First-principles data

At the DD-PBE0 level, a B_i⁰ center in Al3 B5 N5 P3 in Cm (32-site supercell) shows a theoretical largest gap near E_F of 1.473 eV and a theoretical energy gap between occupied and unoccupied states of 0.000 eV.
When undoped Ag2ZnSiS4 (monoclinic, Pc) is measured, the band gap is 3.28 eV (direct). According to DFT-HSE06, a Sb_S center (site 2 of 4) in wurtz-kesterite Ag2ZnSiS4 (substitution level 1/16) has a theoretical largest gap near E_F of 1.093 eV, a theoretical energy gap between occupied and unoccupied states of 1.093 eV, a total magnetization of the cell of 1 Bohr magnetons and a highest spin moment of any atom of 0.261 Bohr magnetons.
As measured, InGaO3 (β-Ga2O3 type, C2/m) has a band gap of 3.3 eV (approximate). At the DFT-HSE06 level, hexagonal InGaO3 shows a theoretical largest gap near E_F of 3.286 eV and a theoretical energy gap between occupied and unoccupied states of 3.286 eV.
In experiments on FeBO3 (R-3c), the ordered moment is 4.7 μB (for Fe, at 77 K). At the DFT-HSE06 level, calcite-type iron borate shows a theoretical largest gap near E_F of 3.535 eV, a theoretical energy gap between occupied and unoccupied states of 3.535 eV and a highest spin moment of any atom of 4.250 Bohr magnetons.
According to r2SCAN+D3(BJ)-ATM, a La_Zr⁰ center in La2 O5 Te2 Zr2 in I4/mmm (33-site supercell) has a theoretical largest gap near E_F of 1.158 eV and a theoretical energy gap between occupied and unoccupied states of 0.000 eV.
At the r2SCAN0 level, a S_O center in LaYO3 (lanthanum yttrium oxide) in P6/mmm (substitution level 1/18) shows a theoretical largest gap near E_F of 3.997 eV and a theoretical energy gap between occupied and unoccupied states of 3.997 eV.
In the lab, ScCuO2 (phase not stated) shows a band gap of 3.5 eV. According to DD-PBE0, 2H-ScCuO2 in P63/mmc has a theoretical largest gap near E_F of 3.728 eV and a theoretical energy gap between occupied and unoccupied states of 3.728 eV.
According to DFT-PBEsol, a P_Se center (site 3 of 3) in Mg3 S5 Se3 Zn5 in Pm (substitution level 1/6) (remark: doubtful: the moment doesn't fit the electron count, so bands are partly filled on this k-mesh) has a theoretical largest gap near E_F of 1.462 eV and a theoretical energy gap between occupied and unoccupied states of 0.000 eV.